{"compound": "TlI-type AgCl", "method": "r2SCAN meta-GGA", "V/N [Å3/atom]": 20, "measured": "AgCl (Fm-3m): volume 21.33 Å³/atom (diffraction)"}
{"compound": "Ac2ZnSn", "space_group": "Fm-3m", "system": "-1% biaxial strain in the (001) plane", "method": "r2SCAN meta-GGA", "ρ_calc [g/cm^3]": 8.228, "mean nearest-neighbour (NN) spacing [angstrom]": 3.472, "minimum distance from Sn to its nearest neighbors [angstrom]": 3.472, "largest Sn–ligand distance in the first coordination shell [angstrom]": 3.472, "ε⊥ (normal to the (001) plane) [%]": 1.372}
{"compound": "ordered Ge0.25Si0.75O2", "space_group": "#65", "system": "+1.6% biaxial strain in the (001) plane", "method": "DFT-LDA", "calculated band-gap energy [eV]": 3.6}
{"compound": "Ni2AuAg", "space_group": "#12", "system": "no spin", "method": "GGA-PBEsol", "V/N [Å3/atom]": 14}
{"compound": "NaPF6", "space_group": "#225", "method": "AM05", "V/N [Å3/atom]": 15, "measured": "volume 13.79 Å³/atom (diffraction)"}
{"compound": "ordered LiBr0.5Cl0.5", "space_group": "#74", "method": "revPBE+D3(BJ)", "remark": "doubtful: it includes the strain energy of another functional's geometry", "configurational energy (P4/mmm ordering taken as zero) [meV/atom]": -2.945}
{"compound": "VTaO4", "space_group": "#166", "method": "GGA-PBE", "formation enthalpy [eV/atom]": -2.4}
{"compound": "InSbSTe2", "system": "free-standing 2D crystal, on the lattice of BiSbSTe2", "method": "GGA-PBEsol", "remark": "doubtful", "EA [eV]": 5.3}